TiRuNi2Ge2 (P4mm) was studied in HSE12s, where its lowest optical phonon at the zone centre (negative if imaginary) equals 24.67 cm⁻¹.
MnIr2Sn (Fm-3m) was studied in AM05, where its density of states within about 0.2 eV of the Fermi level equals 0.475 states/eV per atom, its mean Fermi velocity equals 3.835 10⁵ m/s, its spin polarisation near the Fermi level equals 22.67 % and its largest spin moment on one atom equals 3.700 μB.
Mn2CoCd (F-43m) was studied in PBEsol+SOC (remark: not the ground state), where its magnetic moment equals 1.78 μB/atom.
C3H9ClSi (P2_1/m) (under 0.5 GPa) was studied in r2SCAN+D3(BJ) (remark: doubtful), where its hole mass (harmonic mean over directions) equals 1.840 m_e.
SnSeO5 (C2/c) (at 6 GPa) was studied in r²SCAN, where its electron effective mass equals 0.45 m_e.
NbCr2InB4 (Pmmm) was studied in HSE06, where its density of states within about 0.2 eV of the Fermi level equals 0.314 states/eV per atom.
ReNiSn (P-43m) (under 20 GPa) was studied in LDA, where its density of states within about 0.4 eV of the Fermi level equals 0.904 states/eV per atom and its largest spin moment on one atom equals 0.000 μB.
Cu2InGaS4 (I-42m) (under 4.5 GPa) was studied in HSE06, where its theoretical smallest direct gap equals 1.697 eV and its hole mass (harmonic mean over directions) equals 0.431 m_e.
Within GFN1-xTB (tight binding), Sn4CSi3 (Amm2) (biaxially strained by -0.5% in the (001) plane) is found to have a volume of 23.2 Å³/atom.
Within HISS, Ti5Mo4 (P-3m1) is found to have a volume of 16.0 Å³/atom.
Within QSGW, InAlPAs (P3m1) is found to have a theoretical band gap of 1.93 eV.
Within r2SCAN+D3(BJ), WV2S2Se4 (P3m1) is found to have a magnetic moment of 0.22 μB/atom.
K4Li2AlGaP4 (I222) ((001) plane strained biaxially by +1.5%, remaining dimensions unchanged) was studied in r²SCAN, where its hole mass (harmonic mean over directions) equals 1.850 m_e, its energy relative to the unstrained cell equals 2.303 meV/atom and its mean in-plane stress, positive in tension equals 1.131 GPa.
Within SevenNet-0 (machine-learned potential), SrZrN2 (R-3m) is found to have a formation energy of -1.33 eV/atom.
Sc3In2N5 (Immm) was studied in PBEsol, where its hole mass (harmonic mean over directions) equals 0.530 m_e, its shear modulus (Hill average) equals 125.1 GPa, its Young's modulus (Hill average) equals 309.9 GPa, its Poisson's ratio (Hill average) equals 0.238 and its longitudinal speed of sound in a polycrystal equals 7.695 km/s.
RbReO4 (I4_1/a) (biaxially strained by +2% in the (100) plane) was studied in r²SCAN, where its volume equals 19.1 Å³/atom.
Within PBEsol, Sn3Be2Se3Te2 (R3m) (under 4 GPa) is found to have a density of states within about 0.2 eV of the Fermi level of 0.249 states/eV per atom.
Zr4Ag3Pt5Sn4 (P-43m) was studied in MS2 (remark: doubtful: it includes the strain energy of another functional's geometry), where its formation energy equals -0.62 eV/atom.
Experiment gives AgAlS2 (I-42d) a band gap of 3.13 eV (single crystal, room-temperature gap). AgAlS2 (P3m1) was studied in B3LYP, where its theoretical band gap equals 3.01 eV.
Within LDA, CFN (I4mm) is found to have an electron effective mass of 0.87 m_e.
Within HSE06, Hf2ZrN (Cmmm) is found to have a formation energy of -0.99 eV/atom.
W2FeB2 (P4/mbm) (uniaxially strained by +1% along [001]) was studied in PBEsol (remark: doubtful), where its magnetocrystalline anisotropy (positive for an easy axis) equals 0.108 meV/atom and its magnetocrystalline anisotropy per volume (positive for an easy axis) equals 1.669 MJ/m³.
In experiments on RbO3I (R3m), the band gap is 4.0 eV (powder). RbO3I (R3m) was studied in PBEsol, where its theoretical smallest direct gap equals 2.013 eV.
Cu7Ag2 (P-31m) was studied in MACE-MPA-0 (machine-learned potential), where its lowest optical phonon at the zone centre (negative if imaginary) equals 71.59 cm⁻¹.